Formula; Symmetry; System; lab value; Functional; net magnetic moment μ [μ_B/atom]
orthorhombic Fe5Co2Pd2Pt; Amm2; -; -; DFT (PBEsol); 1.84
trigonal Mo3VS7Se; P3m1; biaxially strained by -1.5% in the (0001) plane; -; rev-vdW-DF2; 0.06
BaFeO3; Pm-3m; spins ferromagnetic; BaFeO3 (cubic perovskite, Pm-3m): saturation moment per atom = 0.7 μB (powder, in a saturating field, magnetisation); BLYP; 0.74
ScIn2Fe3O9; Cmc21; -; -; PBE+U; 0.00
orthorhombic Nb2WVO8; Cmm2; -; -; r2SCAN meta-GGA; 0.24
Zr2V3Pb4; P63/mcm; -; -; DFT (PBE); 0.00
HfZrCrN3; P3m1; +0.75% uniaxial strain along [1-100]; -; HSE06 hybrid DFT; 0.00
Cu3GeO4; Cm; on the lattice of Sn3GeO4; -; DFT (PBE); 0.04